Simulation summary

According to r²SCAN, Cu2Ga2S3Te (C2) has a G_Hill of 35.42 GPa, an aggregate Young's modulus Y (VRH) of 91.74 GPa, a VRH Poisson's ratio of 0.295, a longitudinal wave speed cL in a polycrystal of 4.963 km s⁻¹ and a transverse acoustic velocity vT in polycrystalline form of 2.676 km s⁻¹.
According to r²SCAN, GeIO6Sc (P312) (using the ScPbIO6 cell parameters) has a mean distance between the germanium site and the 6 closest atoms of 2.525 Å.
According to DD-r2SCANH, C4H12F4O2Se2Sn2 (P-1) (at 1.5 GPa) has a theoretical minimum direct band gap of 6.360 eV.
At the r²SCAN level, CsCl-type FeSi (under biaxial strain of +1.5% in the (111) plane, other dimensions fixed) shows a strain energy of 8.013 meV per atom and a direction-averaged in-plane stress σip (positive for tension) of 8.130 GPa.
According to GGA-PBEsol, MgHgMn2Te4 (R3m) (remark: not the ground state) has a maximum spin magnetic moment on a single atom of 4.433 Bohr magnetons.
At the PBEsol+D3(BJ)-ATM level, MoPt4 (I4/mmm) shows a formation enthalpy of -0.22 eV atom⁻¹.
At the GGA-PBEsol level, wurtzite AlAs (P6_3mc) (uniaxial strain ε = -1% along [0001]) shows an atomic volume of 22.8 Å³ per atom. Experimentally, unstrained AlAs (F-43m) has a volume of 22.67 Å³/atom (diffraction).
According to HSE06+D3, Kr (P6_3/mmc) (+2% strain along the [1-100] axis, no transverse cell relaxation) (remark: without LO-TO splitting) has a highest-frequency Γ mode without LO–TO splitting of 38 1/cm.
According to r2SCAN+rVV10, C4H9N (P21/c) (+6.75% shear strain between [100] and [010]) has a strain energy of 0.694 meV per atom and a shear stress of 0.429 GPa.
According to DFT-LDA, Li2NbTe4V (P-6m2) has an orientationally averaged effective hole mass (harmonic average) of 1.254 m0.
According to GGA-PBEsol, AlCd2LiTe4 (I-42m) has an elastic stiffness constant C13 of 29.69 GPa, an elastic stiffness constant C33 of 44.54 GPa, an elastic stiffness constant C44 of 19.13 GPa, a VRH Poisson's ratio of 0.330, a longitudinal wave speed cL in a polycrystal of 3.231 km s⁻¹ and a transverse acoustic velocity vT in polycrystalline form of 1.628 km s⁻¹.
At the GGA-PBEsol level, ReO3-type F3Sc (uniaxial strain ε = -3% along [110]) shows a strain energy of 3.185 meV per atom and a σ (uniaxial, tension positive) of -1.876 GPa.
According to GLLB-SC, CFSr (C2/m) (-3% isotropic strain within the (001) plane) has a theoretical minimum direct band gap of 6.806 eV.
At the SevenNet-0 (machine-learned potential) level, Ag2Cu2EuGe4Na (C222) shows a formation enthalpy of -0.21 eV atom⁻¹.
According to M06-SX, Cd5HgS3Te3 (Cm) has a theoretical VBM–CBM gap of 1.15 eV.
According to TM, Al5Ni4Ti (P4/mmm) (+1% isotropic strain within the (001) plane) has a mean density of states in a window of roughly ±0.2 eV centred on EF of 0.500 states/eV per atom.
At the WC level, Co3CuInBi (P3m1) shows a net spin moment of 0.24 μB per atom.
At the optB86b-vdW level, C6H5NTe3 (P21/m) (at 1 GPa) (remark: doubtful) shows a mean density of states in a window of roughly ±0.4 eV centred on EF of 0.147 states/eV per atom.
At the r²SCAN level, Cu3NbSe4 (I-42m) (remark: doubtful) shows a CBM effective mass of 0.45 m0.
At the GGA-PBEsol level, BeMg3S4 (P-43m) shows a G_Hill of 24.36 GPa, an aggregate Young's modulus Y (VRH) of 65.10 GPa, an elastic stiffness constant C11 of 86.26 GPa, an elastic stiffness constant C12 of 56.25 GPa and an elastic stiffness constant C44 of 33.71 GPa.
At the HSE level, Li3O4P (I-42m) shows a CBM effective mass of 0.61 m0.
According to GGA-PBEsol, F6FeNi (R-3) (using the FePdF6 cell parameters) (remark: doubtful: the cells may be in different spin or electronic states, so their differences needn't come from the stated change) has a mean density of states in a window of roughly ±0.2 eV centred on EF of 0.197 states/eV per atom and a spin polarization near the Fermi level of 76.85 %.
According to HSE, SiTa3 (I-4) has a mean density of states in a window of roughly ±0.4 eV centred on EF of 0.459 states/eV per atom.
According to PET-OMat-S (machine-learned potential), Cs2F5Fe (P4/mmm) has a bulk modulus K of 21 GPa.
According to HLE17, AsB4BiSb2 (Amm2) (-0.8% isotropic strain within the (001) plane) has an energy at which optical absorption first reaches 10 per micrometre of 2.569 eV, a R(589 nm) of 34.66 %, a real refractive index (589 nm) of 3.858, a k (589 nm) of 0.127, a real refractive index (193 nm) of 1.813 and a k (193 nm) of 3.108.
According to r²SCAN, Zr2TiPd2Ni2As4 (Pm) (-3% biaxial strain in the (001) plane) has an a-axis lattice constant of 6.266 Å, a b of 3.722 Å, a c lattice constant of 7.566 Å, a density of 8.096 g/cm³, an average nearest-neighbor distance of 2.458 Å and a shortest Ni–X distance (X in the first shell) of 2.334 Å.
At the HSE level, AlMnNb6 (Pm-3) shows an atomic volume of 16.5 Å³ per atom.
At the OFR2 level, GePdTi (F-43m) (remark: doubtful: it includes the strain energy of another functional's geometry) shows a ΔE relative to Pnma of 59.11 meV per atom.
At the PBEsol+DMFT level, CoP2Ru (P2_1/m) (uniaxial strain ε = +0.5% along [010]) shows a largest long-lived d-shell local moment in the paramagnetic state of 0.077 Bohr magnetons, a largest equal-time local magnetic moment of any d shell of 1.425 Bohr magnetons and a quasiparticle mass renormalization of 1.179.
At the PET-OMat-S (machine-learned potential) level, chalcopyrite GeMgP2 (+3% isotropic strain within the (001) plane) shows an atomic volume of 22.9 Å³ per atom.
At the GGA-PBEsol level, GeHg2P4Sn (I-4) shows a lowest zone-center optical phonon frequency (negative if imaginary) of 37.23 1/cm.
According to PET-MAD-S 1.6+D3(BJ) (machine-learned potential), O5PRbTi (Pna2_1) has an atomic volume of 13.8 Å³ per atom. Experimentally, it has a volume of 14.00 Å³/atom (diffraction).